Simulation summary

Experimentally, InTe (P63/mmc) has a band gap of 1.8 eV (film, 2 layers, scanning tunnelling spectroscopy).
Task: estimate the PBE+D3 result for a two-dimensional crystal of InTe (R3m, No. 160) (1 layer thick).
Answer: theoretical smallest direct gap 1.653 eV

Task: estimate the rev-vdW-DF2 result for MgPbO₃ (R3c, No. 161).
Answer: theoretical smallest direct gap 1.081 eV

Q: What does revPBE give for the (112̄0) surface of ordered CdS₀.₅Se₀.₅ (R3̄m, No. 166) (film thickness 7.9 Å)?
A: The theoretical smallest direct gap is 0.332 eV.

Q: What does GLLB-SC give for a two-dimensional crystal of HfSSe (P2/m, No. 10) (1 layer thick)?
A: The theoretical smallest direct gap is 1.635 eV.

Experimentally, NaBiS2 (alloy, Fm-3m) has a band gap of 1.4 eV (nanostructure, optical absorption).
Q: What does HSE06@PBE give for NaBiS₂ (R3̄m, No. 166)?
A: The theoretical smallest direct gap is 2.252 eV.

When BaO (Fm-3m) is measured, the smallest direct gap is 3.98 eV (NaCl type, single crystal, 2 K, direct gap at X point).
Q: What does SCAN give for rock-salt BaO (Fm3̄m, No. 225)?
A: The theoretical smallest direct gap is 2.363 eV.

Task: estimate the r2SCAN result for ordered Mg₀.₈Zn₀.₂O (Immm, No. 71).
Answer: theoretical smallest direct gap 4.392 eV

Q: What does HSE06 give for a two-dimensional crystal of MoAsF (R3m, No. 160) (number of layers: 2)?
A: The theoretical smallest direct gap is 1.902 eV.